DFT (r2SCAN) run on BeLiSbO3 [P-1, triclinic] finished: net magnetic moment = 0.00 μB per atom
r2SCAN+U+rVV10 run on TiAg2LiCl6 [C2/m, monoclinic] (remark: the magnetic order is undecided) finished: net magnetic moment = 0.10 μB per atom
DFT-PBE run on Ir2Gd [P63/mmc, hexagonal] finished: net magnetic moment = 2.34 μB per atom [experiment: Ir2Gd (Fd-3m): net moment 2.33 μB/atom (roughly, by magnetic measurements)]
DFT (r2SCAN) run on HPC-Bi2O3 finished: net magnetic moment = 0.00 μB per atom
r2SCAN+rVV10 run on Ba2Ca(BO3)2 [C2/m] finished: net magnetic moment = 0.00 μB per atom
DFT (r2SCAN) run on MnNiCs2F6 [R-3m, rhombohedral] finished: net magnetic moment = 0.50 μB per atom [experiment: saturation moment per atom 0.24 μB (12R)]
DFT (r2SCAN) run on Au2TmGe2 [I4/mmm, tetragonal] (remark: 4f moments left out) finished: net magnetic moment = 0.00 μB per atom
hybrid DFT (HSE06) run on AcNaFr2Cl6 [Fm-3m, cubic] finished: net magnetic moment = 0.00 μB per atom